{"formula": "Al₂GaInN₄", "sg": "Cm", "case": "(010) slab, d_slab = 8.1 Å", "xc": "PBE0@PBE", "ionization potential [eV]": 6.67}
{"formula": "SnSiO4", "sg": "Cmmm", "case": "N substituting for O (4-fold site), 12.5% N", "xc": "DFT (PBEsol)", "M_tot per cell [Bohr magnetons]": 1, "largest local spin magnetic moment μ_spin [Bohr magnetons]": 0.621}
{"formula": "CdF₆Sn", "sg": "R3̄", "xc": "r2SCAN meta-GGA", "remark": "doubtful", "length of lattice vector a [angstrom]": 5.236, "length of lattice vector c [angstrom]": 14.97, "experiment": "a = 5.37, c = 14.47 Å (diffraction)"}
{"formula": "GeSiO4", "sg": "Pmn21", "case": "(100) surface, 7.0 Å film", "xc": "DFT (PBEsol)", "ionization potential [eV]": 6.94}
{"formula": "Cs₂I₆Sn", "sg": "Fm3̄m", "xc": "PET-MAD-S 1.6 (machine-learned potential)", "volume [A^3/atom]": 44.9, "experiment": "volume 43.67 Å³/atom (293 K, diffraction)"}
{"formula": "CoGeNiSi", "sg": "Pmc2₁", "case": "(010) slab, d_slab = 11.6 Å", "xc": "DFT (PBEsol)", "electronic DOS in a window of about ±0.2 eV centered on the Fermi energy [states/eV per atom]": 0.364}
{"formula": "vacancy-ordered double perovskite Cl₆Cs₂Pt", "sg": "Fm3̄m", "xc": "HSE06 hybrid DFT", "theoretical largest energy gap near the Fermi level [eV]": 3.478, "theoretical HOMO-LUMO energy gap ΔE_HL [eV]": 3.478, "experiment": "optical gap 2.16 eV (powder)"}
{"formula": "HfPtS₂Se₂", "sg": "Pm", "case": "Sb_Se (next to 2 Hf and 1 Pt), substituted fraction x = 1/8", "xc": "DFT (PBE)", "theoretical largest energy gap near the Fermi level [eV]": 0.226, "theoretical HOMO-LUMO energy gap ΔE_HL [eV]": 0.000}
{"formula": "Ba₂BiIn", "sg": "Amm2", "case": "(010) slab, d_slab = 8.0 Å", "xc": "PW91", "remark": "doubtful: it includes the strain energy of another functional's geometry", "γ_surf [J/m2]": 0.58}
{"formula": "CdN₈W₂Zn₅", "sg": "P1", "xc": "DFT (PBEsol)", "theoretical VBM–CBM gap [eV]": 2.21}
{"formula": "LaNaO₂", "sg": "R3̄m", "case": "(112̄0) slab, d_slab = 7.2 Å", "xc": "DFT-LDA", "theoretical VBM–CBM gap [eV]": 2.45}
{"formula": "NiO₆Sr₂Te", "sg": "I4/m", "case": "Ca_Sr, substituted fraction x = 1/6", "xc": "DFT (PBEsol)", "remark": "not the ground state", "substitution energy [eV]": 0.16}
{"formula": "Li₄SSe", "sg": "P4/mmm", "xc": "PBE+D3(BJ)", "theoretical VBM–CBM gap [eV]": 3.83}
{"formula": "pyrite-type Se₂Zn", "case": "(110) slab, d_slab = 4.5 Å", "xc": "DFT (PBE)", "mean nearest-neighbour distance [angstrom]": 2.427, "separation of the film's two opposite outermost atomic planes [angstrom]": 4.588, "minimum interatomic distance [angstrom]": 2.399}
{"formula": "MoSe₂Te₂W", "sg": "P3m1", "case": "vanadium-for-W substitution, substituted fraction x = 1/4", "xc": "vdW-DF-cx", "remark": "doubtful: it includes the strain energy of another functional's geometry", "substitution energy [eV]": -0.70}
{"formula": "HgSn₃", "sg": "P6₃/mmc", "case": "(0001) slab, d_slab = 8.2 Å", "xc": "r2SCAN meta-GGA", "remark": "doubtful", "electronic DOS in a window of about ±0.2 eV centered on the Fermi energy [states/eV per atom]": 0.519}
{"formula": "alpha-Ga2O3", "sg": "R-3c", "case": "(0001) surface, 4.5 Å film", "xc": "DFT (PBEsol)", "electron affinity χ [eV]": 3.73, "experiment": "Ga2O3 (β): electron affinity 4 eV (bulk)"}
{"formula": "CN₂VW₂", "sg": "Amm2", "case": "(010) slab, d_slab = 7.1 Å", "xc": "PET-OMat-S (machine-learned potential)", "γ_surf [J/m2]": 2.57}
{"formula": "In2GaAl3N6", "sg": "Cm", "case": "neutral Ga-on-In antisite (site 1 of 2), 36-atom cell", "xc": "DFT (PBEsol)", "mean radial displacement of the defect's first coordination shell (positive outward) [angstrom]": -0.153, "displacement d_max of the most displaced host atom [angstrom]": 0.159}
{"formula": "Al₄Ga₃N₈Sc", "sg": "R3̄m", "xc": "PET-OMat-S (machine-learned potential)", "θ_D from the mean sound velocity [K]": 832.0}
{"formula": "C", "sg": "Fmmm", "case": "nanosheet, 2L", "xc": "non-SCC DFTB+LJ (tight binding)", "remark": "doubtful: it includes the strain energy of another functional's geometry", "cleaving energy [J/m2]": 0.59}
{"formula": "GeSnO4", "sg": "Cmmm", "case": "N substituting for O (next to 2 Ge and 1 Sn), 1 in 16", "xc": "SevenNet-l3i5 (machine-learned potential)", "substitution energy [eV]": 4.58}
{"formula": "AsCd₂Cl", "sg": "P3m1", "case": "(112̄0) slab, d_slab = 9.0 Å", "xc": "DFT (PBE)", "theoretical lowest direct bandgap [eV]": 0.768}
{"formula": "Be₂SeTe", "sg": "Cm", "xc": "DFT (PBEsol)", "remark": "doubtful: it includes the strain energy of another functional's geometry", "formation energy referenced to the F4̄3m phases of BeSe and BeTe [meV/atom]": 23.30}
{"formula": "CaMg₄O₅", "sg": "R3̄m", "xc": "DFT (PBEsol)", "theoretical largest energy gap near the Fermi level [eV]": 4.233, "theoretical HOMO-LUMO energy gap ΔE_HL [eV]": 4.233}
{"formula": "Bi₂S₆SbY", "sg": "Cm", "case": "nanosheet, 1 monolayer", "xc": "optB86b-vdW", "remark": "doubtful", "electron affinity χ [eV]": 4.93}
{"formula": "Co3NiSi8", "sg": "I4/mmm", "case": "Ge substituting for Si, 6.25% Ge", "xc": "DFT (PBE)", "electronic DOS in a window of about ±0.4 eV centered on the Fermi energy [states/eV per atom]": 0.259}
{"formula": "B₂FeMn", "sg": "Pmc2₁", "case": "(010) slab, d_slab = 12.1 Å", "xc": "DFT (PBE)", "E_vac − E_F [eV]": 4.61}
{"formula": "Mg₆S₂Se₃Te", "sg": "P3m1", "case": "P_S (site 1 of 2), substituted fraction x = 1/6", "xc": "r2SCAN meta-GGA", "remark": "doubtful: the moment doesn't fit the electron count, so bands are partly filled on this k-mesh", "M_tot per cell [Bohr magnetons]": 0.630, "largest local spin magnetic moment μ_spin [Bohr magnetons]": 0.173}
{"formula": "HfN₂Zr", "sg": "P4/mmm", "xc": "PET-MAD-S 1.6 (machine-learned potential)", "C44 [GPa]": 91.75, "Poisson's ratio (Hill)": 0.253, "longitudinal sound speed in the polycrystalline material [km s⁻¹]": 6.131, "transverse sound velocity v_t of the polycrystalline aggregate [km s⁻¹]": 3.526, "θ_D from the mean sound velocity [K]": 510.7}
{"formula": "O₆Pb₂SnTi", "sg": "Amm2", "xc": "DFT (PBE)", "length of lattice vector a [angstrom]": 3.998, "b lattice parameter [angstrom]": 7.997, "length of lattice vector c [angstrom]": 8.694}
{"formula": "As₂CuY", "sg": "P4/nmm", "case": "Asᵢ⁰, 32-atom supercell, referenced to the pure elements", "xc": "r2SCAN meta-GGA", "formation energy E_f [eV]": 3.21}